{"formula": "monoclinic BeFeGe2O6", "sg": "C2/c, #15", "xc": "HSE06 hybrid DFT", "maximum absolute local magnetic moment on Fe (atomic-sphere integration) [μ_B]": 3.47}
{"formula": "cubic LiFe5O8", "sg": "P4332, #212", "measured": "volume = 10.32 Å³/atom (diffraction)", "xc": "r2SCAN+U", "volume [Å³/atom]": 10.4}
{"formula": "monoclinic Ba3CuTi2O8", "sg": "C2/m, #12", "xc": "r2SCAN meta-GGA", "net magnetization [μB per atom]": 0.07}
{"formula": "orthorhombic Y6Ni2Pt", "sg": "Immm, #71", "xc": "r2SCAN meta-GGA", "average Bader volume per Y atom [Å³]": 20.6, "average Bader volume per Ni atom [Å³]": 25.8, "average Bader volume per Pt atom [Å³]": 40.6}
{"formula": "orthorhombic RbPaPuO6", "sg": "Imma, #74", "xc": "r2SCAN meta-GGA", "net magnetization [μB per atom]": 0.00}
{"formula": "trigonal Rb3YTa2O8", "sg": "P-3m1, #164", "xc": "r2SCAN shifted to the HSE06 gap", "n_⊥c (λ = 589 nm)": 1.75, "refractive index along the c axis at 589 nm": 1.81}
{"formula": "tetragonal MnF4", "sg": "P42/mnm, #136", "xc": "r2SCAN+U+rVV10", "hole effective mass m_h* in the (001) plane [m_e]": 30}
{"formula": "monoclinic AmMoN3", "sg": "C2/c, #15", "xc": "r2SCAN meta-GGA", "calculated electronic band gap [eV]": 0.00}
{"formula": "orthorhombic Mg5NbIr6", "sg": "Immm, #71", "xc": "r2SCAN meta-GGA", "shear elastic modulus [GPa]": 90.4, "Young modulus [GPa]": 231, "Poisson's ratio": 0.28, "volumetric mass density [g/cm3]": 12.7, "bulk modulus of elasticity [GPa]": 175, "universal elastic anisotropy index": 0.31}
{"formula": "tetragonal Nb5Si2P", "sg": "I4/mcm, #140", "xc": "r2SCAN meta-GGA", "R at λ = 450 nm [%]": 48, "R at λ = 550 nm [%]": 51, "R at λ = 633 nm [%]": 53, "R at λ = 650 nm [%]": 54}
{"formula": "monoclinic Sr2LaYS4", "sg": "P2/m, #10", "xc": "r2SCAN+rVV10", "volume-normalised absorption cross-section of a small spherical particle in water over 400–700 nm [μm²/μm³]": 13, "volume-normalised absorption cross-section of a small spherical particle in water over 700–1350 nm [μm²/μm³]": 37}
{"formula": "monoclinic CsTiW2O8", "sg": "C2/m, #12", "xc": "r2SCAN+U shifted to the HSE06 gap", "static refractive index n(0)": 1.82, "clamped-ion dielectric permittivity ε(∞)": 3.33, "RI at 589 nm": 1.90, "long-wavelength birefringence": 0.045, "birefringence at 589 nm": 0.090, "direct-transition absorption onset at α = 1 × 10⁴ cm⁻¹ [eV]": 2.48}
{"formula": "orthorhombic Mg2InN", "sg": "Cmcm, #63", "xc": "r2SCAN meta-GGA", "In 5s contribution to N(E_F) in states per eV per In atom": 0.058, "In 5p contribution to N(E_F) in states per eV per In atom": 0.29, "N 2p contribution to N(E_F) in states per eV per N atom": 0.037}
{"formula": "tetragonal Ta4MnNi", "sg": "I422, #97", "xc": "r2SCAN meta-GGA", "Drude plasma energy ħΩ_p [eV]": 2.86, "root-mean-square Fermi velocity [×10⁵ m/s]": 2.59, "electrical resistivity times electron MFP [×10⁻¹⁶ Ω m²]": 17.0, "lowest plasma frequency ω_p [eV]": 2.69, "largest principal plasma frequency [eV]": 3.19, "resistivity × MFP along the best axis [×10⁻¹⁶ Ω m²]": 13.8}
{"formula": "NaMgPO4", "sg": "Pnma", "xc": "r2SCAN meta-GGA", "main component V_zz of the EFG tensor at Na [×10²¹ V/m²]": 1.45, "sodium electric field gradient (EFG) asymmetry parameter": 0.29, "absolute value of the nuclear quadrupole coupling constant of sodium [MHz]": 3.64, "frequency of the uppermost Na NQR line [MHz]": 1.85, "main component V_zz of the EFG tensor at Mg [×10²¹ V/m²]": 1.49, "magnesium electric field gradient (EFG) asymmetry parameter": 0.56}
{"formula": "SrLa2H8", "sg": "Immm", "xc": "r2SCAN meta-GGA", "calculated electronic band gap [eV]": 1.76}
{"formula": "trigonal BaSnTeO6", "sg": "P312, #149", "xc": "HSE06 hybrid DFT", "calculated minimum direct band gap [eV]": 4.65, "calculated band gap with SOC [eV]": 4.56, "calculated lowest direct bandgap including spin-orbit interaction [eV]": 4.63}
{"formula": "tetragonal VO(PO4)", "sg": "P42/mbc, #135", "xc": "r2SCAN meta-GGA", "main component V_zz of the EFG tensor at V [×10²¹ V/m²]": 1.99, "vanadium electric field gradient (EFG) asymmetry parameter": 0.24, "absolute value of the nuclear quadrupole coupling constant of vanadium [MHz]": 2.50, "frequency of the uppermost V NQR line [MHz]": 0.533}
{"formula": "rhombohedral K2Zr(NH2)6", "sg": "R-3c, #167", "xc": "r2SCAN shifted to the HSE06 gap", "static refractive index n(0)": 1.76, "clamped-ion dielectric permittivity ε(∞)": 3.09, "RI at 589 nm": 1.80, "long-wavelength birefringence": 0.030, "birefringence at 589 nm": 0.039, "Abbe value": 29}
{"formula": "tetragonal La18Co28In3", "sg": "I4/mmm, #139", "xc": "r2SCAN meta-GGA", "net magnetization [μB per atom]": 0.71}
{"formula": "tetragonal ZrIr2Pd", "sg": "P4/mmm, #123", "xc": "r2SCAN meta-GGA", "Drude plasma energy ħΩ_p [eV]": 5.60, "root-mean-square Fermi velocity [×10⁵ m/s]": 5.58, "electrical resistivity times electron MFP [×10⁻¹⁶ Ω m²]": 9.26, "lowest plasma frequency ω_p [eV]": 4.99, "largest principal plasma frequency [eV]": 5.88, "resistivity × MFP along the best axis [×10⁻¹⁶ Ω m²]": 8.51}
{"formula": "Sc5InGa2", "sg": "I4/mcm", "xc": "r2SCAN meta-GGA", "formation energy from the elements [eV per atom]": -0.57}
{"formula": "monoclinic Sc6As2SeS3", "sg": "C2/m, #12", "xc": "r2SCAN meta-GGA", "unscreened Drude plasma frequency ħω_p [eV]": 3.87, "lowest unscreened intraband plasma energy over electric-field directions [eV]": 3.54, "lowest plasmon energy [eV]": 18.61, "opaque-surface solar absorptance α_sol [%]": 51, "VLT (10 nm film) [%]": 62, "energy width ΔE of the hyperbolic window [eV]": 0.00}
{"formula": "orthorhombic YPd2Ga4", "sg": "Pnma, #62", "xc": "r2SCAN meta-GGA", "Drude plasma energy ħΩ_p [eV]": 4.39, "root-mean-square Fermi velocity [×10⁵ m/s]": 6.18, "electrical resistivity times electron MFP [×10⁻¹⁶ Ω m²]": 16.7, "lowest plasma frequency ω_p [eV]": 2.59, "largest principal plasma frequency [eV]": 6.15, "resistivity × MFP along the best axis [×10⁻¹⁶ Ω m²]": 8.79}